First-principles data

Q: What does DFT-PBEsol give for ordered Sn₀.₅Ge₂.₅C in R3m, No. 160 ((0001)-plane biaxial strain: -0.75%)?
A: The volume is 18 Å³/atom.

Q: What does DFT-PBEsol give for cesium lead tribromide in R-3c, No. 167?
A: The volume is 39 Å³/atom.
Experiment gives CsPbBr3 (Pnma) a volume of 39.83 Å³/atom (diffraction).

Q: What does optPBE-vdW give for Ag₂N₂C₂SO in Pm, No. 6?
A: The volume is 18 Å³/atom.

Q: What does SevenNet-0 (machine-learned potential) give for CdPbS₂ in P4/mmm, No. 123?
A: The volume is 24 Å³/atom.

Q: What does HISS give for Ba3Sr in P-6m2?
A: The volume is 66 Å³/atom.

Q: What does DFT-PBEsol give for AgBiOSe in P4/nmm (-1.5% biaxial strain in the (110) plane)?
A: The volume is 18 Å³/atom.

Task: estimate the DFT-r2SCAN result for TaRuVN3 in P3.
Answer: volume 10 Å³/atom

Q: What does PET-OMat-S (machine-learned potential) give for titanium monosilicide in P4/mmm, No. 123?
A: The volume is 14 Å³/atom.

Task: estimate the DFT-PBEsol result for Cu₂MgGeS₂Te₂ in Fmm2, No. 42.
Answer: volume 23 Å³/atom

Q: What does r²SCAN+SOC give for BaSrBiI in R3m?
A: The volume is 44 Å³/atom.

Task: estimate the spline MEAM (force field) result for alpha-titanium (uniaxial strain ∥ [0001]: -1%).
Answer: volume 17 Å³/atom
In experiments on unstrained Ti (P63/mmc), the volume is 17.66 Å³/atom (diffraction).

Task: estimate the DFT (LDA) result for RbLi₂SeCl in I4mm, No. 107.
Answer: volume 22 Å³/atom